Computed values

CdInBr3 in Pnma was studied in hybrid DFT (HSE06), where its calculated E_g^dir equals 2.91 eV.
When KIO4 (I41/a) is measured, the density is 3.62 g/cm³. potassium periodate (KIO4) in I41/a, No. 88 was studied in hybrid DFT (HSE06), where its calculated E_g^dir equals 4.61 eV, its mass per unit volume equals 3.55 g/cm^3 and its E_compound − E_competing phases equals 95 meV/atom.
Li6 Nb2 O7 in P-1, No. 2 was studied in hybrid DFT (HSE06), where its calculated E_g^dir equals 1.46 eV, its calculated fundamental gap including spin–orbit effects equals 1.32 eV, its mass per unit volume equals 3.85 g/cm^3 and its E_compound − E_competing phases equals 60 meV/atom.
Mg4 S6 Si1 in Cc, No. 9 was studied in hybrid DFT (HSE06), where its calculated E_g^dir equals 3.82 eV.
Within hybrid DFT (HSE06), TiSn2O6 in Cmmm is found to have a calculated E_g^dir of 3.33 eV.
Bi2 S2 Se1 in Pnma, No. 62 was studied in hybrid DFT (HSE06), where its calculated E_g^dir equals 1.90 eV and its calculated fundamental gap including spin–orbit effects equals 1.23 eV.
Ag2 Cd1 In2 S5 in I-42d, No. 122 was studied in DFT (r2SCAN), where its calculated E_g^dir equals 0.89 eV.
Within hybrid DFT (HSE06), As1 Be1 P1 Sn1 in Cc, No. 9 is found to have a calculated E_g^dir of 1.52 eV and a calculated fundamental gap including spin–orbit effects of 1.32 eV.
Within r2SCAN+U, Mn1 O6 Se2 Sr1 in P21/c, No. 14 is found to have a calculated E_g^dir of 3.89 eV and a calculated fundamental gap including spin–orbit effects of 3.88 eV.
Within hybrid DFT (HSE06), Ag1 Ga1 Se1 Te1 in I212121, No. 24 is found to have a calculated E_g^dir of 1.33 eV.
ZnAl2Se2S2 in C2 was studied in hybrid DFT (HSE06), where its calculated E_g^dir equals 3.61 eV and its calculated fundamental gap including spin–orbit effects equals 3.54 eV.
Experiment gives Mg3Bi2 (amorphous) an optical gap of 0.42 eV (film, annealed at 200 K, 40.4 at.% Bi, optical absorption). Within hybrid DFT (HSE06), trigonal magnesium bismuthide is found to have a calculated E_g^dir of 0.32 eV and a calculated fundamental gap including spin–orbit effects of 0.00 eV.
Ca1 Nb2 O4 in Pbcm, No. 57 was studied in hybrid DFT (HSE06), where its calculated E_g^dir equals 2.38 eV, its mass per unit volume equals 5.53 g/cm^3 and its E_compound − E_competing phases equals -96 meV/atom.
Ga1 Ge1 O3 in P-31m, No. 162 was studied in HSEsol, where its calculated E_g^dir equals 4.16 eV, its calculated fundamental gap including spin–orbit effects equals 4.06 eV, its mass per unit volume equals 5.19 g/cm^3 and its E_compound − E_competing phases equals 51 meV/atom.
Within hybrid DFT (HSE06), HgSb4Te7 in P-3m1 is found to have a calculated E_g^dir of 0.40 eV and a calculated fundamental gap including spin–orbit effects of 0.00 eV.
Experimentally, LaScO3 (Pnma) has a band gap of 6.0 eV (onset of optical conductivity). Experimentally, LaScO3 (perovskite, Pnma) has a density of 5.786 g/cm³ (from unit-cell volume). Within hybrid DFT (HSE06), lanthanum scandate (LaScO3) in R-3c, No. 167 is found to have a calculated E_g^dir of 5.85 eV, a mass per unit volume of 5.82 g/cm^3 and an E_compound − E_competing phases of 25 meV/atom.
Experiment gives Ba1 Ni1 O5 Y2 (Immm) a band gap of 2.3 eV (photoemission and inverse photoemission). Within hybrid DFT (HSE06), Ba1 Ni1 O5 Y2 in Immm, No. 71 is found to have a calculated E_g^dir of 4.07 eV and a calculated fundamental gap including spin–orbit effects of 3.63 eV.
L-SbOF in Pnma was studied in HSE06+D3, where its calculated E_g^dir equals 4.54 eV, its calculated fundamental gap including spin–orbit effects equals 4.20 eV, its mass per unit volume equals 5.41 g/cm^3 and its E_compound − E_competing phases equals -9 meV/atom.
Measurements on ZrO2 (Fm-3m) find a band gap of 5.8 eV (cubic fluorite, indirect). Measurements on ZrO2 (monoclinic, P21/c) find a smallest direct gap of 5.3 eV (electron energy loss spectroscopy). cubic zirconia was studied in hybrid DFT (HSE06), where its calculated E_g^dir equals 5.38 eV and its calculated fundamental gap including spin–orbit effects equals 4.98 eV.
Within hybrid DFT (HSE06), Ag1 Te1 Tl1 in Pnma, No. 62 is found to have a calculated E_g^dir of 1.22 eV.
Within hybrid DFT (HSE06), CuHg2InSe4 in Cm is found to have a calculated E_g^dir of 0.24 eV and a calculated fundamental gap including spin–orbit effects of 0.19 eV.
Experimentally, TiO2 (anatase, I41/amd) has a smallest direct gap of 3.5 eV. columbite titanium dioxide was studied in hybrid DFT (HSE06), where its calculated E_g^dir equals 4.27 eV.
Within hybrid DFT (HSE06), As6 Bi1 K3 Se12 in P-3, No. 147 is found to have a calculated E_g^dir of 2.15 eV and a calculated fundamental gap including spin–orbit effects of 1.88 eV.
As2 Mg2 Zn1 in P3m1, No. 156 was studied in hybrid DFT (HSE06), where its calculated E_g^dir equals 1.44 eV and its calculated fundamental gap including spin–orbit effects equals 1.07 eV.